Simulation summary

Formula	Space group	System	Method	Remark	Result	observed
CoF2	P42/mnm	-	AM05	-	spin magnetic moment of Co 2.54 μB	ordered moment = 2.57 μB (rutile, powder, for Co, neutron diffraction)
orthorhombic AlO$_3$Sm	-	-	revPBE+D3	-	average volume per atom 10.5 Å^3/atom	volume = 10.46 Å³/atom (diffraction)
pyrochlore O$_7$Sn$_2$Ta$_2$	-	-	hybrid DFT (HSE06)	-	average volume per atom 13.6 Å^3/atom	volume = 13.08 Å³/atom (diffraction)
orthorhombic GaLiS$_2$	-	-	RPBE	-	theoretical bandgap 2.93 eV	band gap = 4.15 eV
Bi$_2$O$_6$Sr	P$\bar{3}$1m	-	DFT (r2SCAN)	-	a-axis lattice constant 5.575 angstrom; cell length c 5.363 angstrom	a = 5.541, c = 5.34 Å (diffraction)
InI	Cmcm	-	SCAN	-	formation energy from the elements -0.51 eV/atom	formation enthalpy = -0.6027 eV/atom (298 K)
PrRu4P12	Im-3	-	B3LYP	-	rigidity modulus μ of the isotropic aggregate 105 GPa; isotropic Young's modulus 259 GPa; polycrystalline Poisson's ratio ν 0.227; elastic stiffness coefficient c$_{11}$ 290 GPa; elastic stiffness coefficient c$_{12}$ 92.3 GPa; elastic stiffness coefficient c$_{13}$ 92.3 GPa	-
CoS$_2$	Pa$\bar{3}$	-	rVV10	-	a-axis lattice constant 5.583 angstrom	a = 5.535 Å
trippkeite (As$_2$CuO$_4$)	-	-	PBE0	-	a-axis lattice constant 8.856 angstrom; cell length c 5.561 angstrom	a = 8.59, c = 5.57 Å (trippkeite, single crystal, X-ray diffraction)
NaCl-type SnTe	-	-	OFR2	-	a-axis lattice constant 6.292 angstrom	a = 6.313 Å (powder X-ray diffraction)
Cu$_2$Y	Imma	-	rev-vdW-DF2	-	a-axis lattice constant 4.251 angstrom; lattice parameter b 6.796 angstrom; cell length c 7.335 angstrom	a = 4.308, b = 6.891, c = 7.303 Å (diffraction, on the paper's own axes)
B20 CoSi	P2$_1$3	-	hybrid DFT (HSE06)	-	average volume per atom 11.0 Å^3/atom	-
AsCV$_2$ MAX phase	-	-	AM05	-	net magnetization 0.00 μB/atom	-
SbTeI	C2/m	on the r2SCAN+rVV10 structure	QSGW	-	theoretical bandgap 1.57 eV	SbTeI (phase not stated): optical gap = 1.25 eV (along c, light polarised E parallel to c)
N$_8$Si$_5$Sr$_2$	Pmn2$_1$	-	rev-vdW-DF2	-	a-axis lattice constant 5.727 angstrom; lattice parameter b 6.842 angstrom; cell length c 9.371 angstrom	-
alpha-CaF$_2$	-	-	SCAN	-	average volume per atom 13.2 Å^3/atom	volume = 13.59 Å³/atom (diffraction)
scheelite-type EuO$_4$W	-	-	PBEsol+U	on the crystal relaxed again in that	electronic part of the relative permittivity (ε$_{el}$) 3.91	electronic permittivity = 3.24 (scheelite type)
STl$_2$	R3	-	HSE06, corrected for spin-orbit coupling	-	formation energy from the elements -0.30 eV/atom	STl2 (R-3): formation enthalpy = -22.7 kcal/mol (298 K)
CuFeSe$_2$	P$\bar{4}$2m	-	PBE+D3	D3 may have made this false	average volume per atom 19.7 Å^3/atom	CuFeSe2 (P-42c): volume = 21.12 Å³/atom (diffraction)
BFe$_2$O$_{12}$P$_3$	P6$_3$/m	-	PBE+D3	D3 may have made this false	spin magnetic moment of Fe 3.76 μB	-
Tl4PbTe3	I4/mcm	-	PBE0	-	a-axis lattice constant 8.940 angstrom; cell length c 13.377 angstrom	a = 8.841 Å (tetragonal)
B$_6$K	Pm$\bar{3}$m	-	rev-vdW-DF2	-	formation energy from the elements -0.05 eV/atom	-
HLiO	P4/nmm	-	PET-MAD (a learned potential that was trained on r2SCAN), at its own relaxed structure and not DFT's	-	formation energy from the elements -1.65 eV/atom	formation enthalpy = -484.93 kJ/mol (298.15 K)
A15 AlNb$_3$	Pm$\bar{3}$n	-	revPBE+D3	-	average volume per atom 16.6 Å^3/atom	-
Br$_5$Nb	P$\bar{1}$	-	r2SCAN+D3	-	theoretical smallest direct gap 1.86 eV	-
cubic BaO$_3$Sn	-	-	r2SCAN0	-	electronic part of the relative permittivity (ε$_{el}$) 3.85	electronic permittivity = 3.3 (cubic perovskite, single crystal)
CsHoZnTe3	Cmcm	on the r2SCAN+rVV10 structure	G0W0@r2SCAN	4f levels left out	theoretical smallest direct gap 2.72 eV	band gap = 2.12 eV (approximate value)
Ruddlesden–Popper O$_7$Sr$_3$Ti$_2$	-	structure from r2SCAN relaxation	hybrid DFT (HSE06)	-	theoretical smallest direct gap 3.73 eV	-
AuLa	Pnma	-	DFT (r2SCAN)	-	average volume per atom 27.6 Å^3/atom	-
orthorhombic CKN	Pmmn	-	vdW-DF-cx	-	incompressibility 16 GPa	CKN (NaCl type, Fm-3m): bulk modulus = 14.3 GPa
AgI$_2$O$_8$V	Pccn	-	PBE+D3	-	average volume per atom 14.0 Å^3/atom	-
Cr2O3	R-3c	-	LAK	-	average volume per atom 9.9 Å^3/atom	volume = 9.65 Å³/atom (diffraction)